TiS3 in P21/m, Pb substituting for S (site 3 of 3), 1 in 24 by r2SCAN meta-GGA -> total spin moment ms of the cell 1.994 Bohr magnetons, highest spin moment of any atom 0.420 Bohr magnetons
BaPd₃Ga₄ in P4/mmm by SG4 -> DOS within ~0.4 eV of EF 0.464 states/eV per atom
Ti₃Rh₂Pd(110) in P4/mmm, 8.2 Å slab by HSE06 hybrid DFT -> DOS within ~0.2 eV of EF 0.661 states/eV per atom
Sc₆PtTe₂ in P31m by BEEF-vdW -> DOS within ~0.4 eV of EF 1.109 states/eV per atom
GdCuO2, (11-20) film, about 7 Å thick (on the ordered crystal's own axes), with Ga for the outermost Gd by r2SCAN meta-GGA -> E_vac − E_VBM 5.44 eV
YScCSe in P6₃mc, neutral Y self-interstitial (Yᵢ), 32-atom cell, μi = μi(pure element) by MS1 (remark: doubtful: it includes the strain energy of another functional's geometry) -> formation enthalpy 5.67 eV
lithium monoarsenide in P2₁/c, neutral As monovacancy (V_As) (site 1 of 2), in the lithium-rich limit, using a cell of 32 atoms by optB86b-vdW (remark: doubtful: it includes the strain energy of another functional's geometry) -> formation enthalpy 0.10 eV
Ge₇S₂Se₃Te₂ in Cm, As dopant on a Te site (As_Te) (site 2 of 2), 1 in every 6 substituted by r2SCAN meta-GGA -> substitutional energy 0.32 eV
yttrium monoaluminate perovskite, As dopant on an Al site (As_Al), 1 in every 8 substituted by DFT-LDA (remark: doubtful: it includes the strain energy of another functional's geometry) -> substitutional energy 7.43 eV
α-dimagnesium tricarbide, Na dopant on a Mg site (Na_Mg), 1 in every 16 substituted by r2SCAN meta-GGA -> cell length a 5.303 Å, b-axis length 6.489 Å, c-axis lattice parameter 3.693 Å, average bond length at the dopant site (5 nearest neighbors) 2.486 Å, volume change per atom 1.420 %
AgAl in C2/m by EAM (force field) (remark: doubtful: it relaxed to a cell whose proportions differ from the given one's by over 8%) -> volume per atom 16.7 Å³/atom; vs expt.: AgAl (R-3m): volume = 17.18 Å³/atom (diffraction)
In₄AlPAs₄ in I-4m2, Sn dopant on an In site (Sn_In) (next to 2 As and 2 P), 1 in every 12 substituted by r2SCAN+rVV10 -> substitutional energy 1.40 eV
Ti₄InSnC₂(11-20) in P-6m2, 4.7 Å slab by DFT-LDA -> work function φ 3.88 eV
Rb₂SrZn₂Se₄ in C2/m by DFT-LDA -> mh* (harmonic average over directions) 0.765 m_e
V3Se4 in P63/m, (0001) surface, 6.6 Å film by r2SCAN meta-GGA -> calculated E_gap 0.00 eV
LiBa2ReN4 in P21/m, Tc substituting for Re, 1 in 4 by DFT (PBEsol) (remark: doubtful: two programs disagree under PBEsol) -> substitutional energy 0.76 eV
CaMg4Pd2 in P42/mnm, (001) surface, 8.8 Å film by MACE-MPA-0 (machine-learned potential) -> E_surf 0.83 J/m^2
Mg₂Cd₃Te₅(100) in Imm2, 4.6 Å slab by r2SCAN meta-GGA -> calculated E_gap 2.77 eV; vs expt.: Cd0.6Mg0.4Te (alloy, F-43m): band gap = 2.35 eV (film, 5 K)
ZnAlPS(11-20) in R3m, 5.7 Å slab by HSE06 hybrid DFT -> mean distance to the closest neighbouring atom 2.286 Å, slab thickness between the outermost nuclei 4.252 Å, shortest interatomic distance 2.226 Å
LaCuO₃(010) in Pbcm, 12.6 Å slab by HSE06 hybrid DFT -> E_surf 0.98 J/m^2
Rb₂PdH₄ in I4/mmm, Cs dopant on a Rb site (Cs_Rb), 1 in every 8 substituted by HSE06 hybrid DFT -> calculated widest band gap in the vicinity of the Fermi level 3.815 eV, calculated HOMO-LUMO energy gap ΔEHL 3.815 eV
HfPtAl in P-62m, Co dopant on a Pt site (Co_Pt) (next to 3 Al and 6 Hf), 1 in every 9 substituted by r2SCAN meta-GGA (remark: doubtful: it includes the strain energy of another functional's geometry) -> substitutional energy 1.72 eV
ZrMoSi(010) in Pnma, 3.5 Å slab by mBEEF -> DOS within ~0.2 eV of EF 0.682 states/eV per atom
barium indium oxide in P4/mmm by BEEF-vdW -> second-order elastic constant C11 130.7 GPa, second-order elastic constant C12 133.6 GPa, second-order elastic constant C13 49.45 GPa, second-order elastic constant C33 118.1 GPa